Formula; Space group; Case; Theory; Remark; Result; experiment
Zr4SbC2As; No. 187; -; DFT (PBEsol); -; bulk modulus 157 GPa; -
Al3N2Sb; No. 156; -; r2SCAN meta-GGA; -; "density 4.076 g/cm³; mean distance to the nearest neighbour 2.034 Å; lattice constant a 3.092 Å; lattice constant c 11.35 Å; mean distance from the Sb site to its 4 nearest neighbours 3.003 Å"; -
AgRbC2; No. 123; -; DFT (PBEsol); without LO-TO splitting; top optical phonon 1992 cm-1; highest zone-centre phonon = 1961 cm⁻¹ (powder, Raman)
PbSr3Se4; No. 123; -0.5% (001) biaxial strain; DFT (PBEsol); -; lowest optical phonon at the zone centre (negative if imaginary) 35.91 cm⁻¹; -
ZnNi2Cu3; P6/mmm; -; HSE06 hybrid DFT; -; "shear modulus (Hill average) 52.82 GPa; Young's modulus (Hill average) 139.1 GPa; elastic constant C11 195.9 GPa; elastic constant C12 102.2 GPa; elastic constant C13 73.34 GPa; elastic constant C33 249.8 GPa"; -
Pd3Sr2Ge; No. 166; -; DFT (PBEsol); -; bulk modulus 89 GPa; -
Nb3V; No. 225; -; MACE-MPA-0 (machine-learned potential); -; lowest optical phonon at the zone centre (negative if imaginary) 133.6 cm⁻¹; -
As2SSe2; No. 166; -2.25% (0001) biaxial strain; DFT-LDA; -; volume 20.5 Å³/atom; -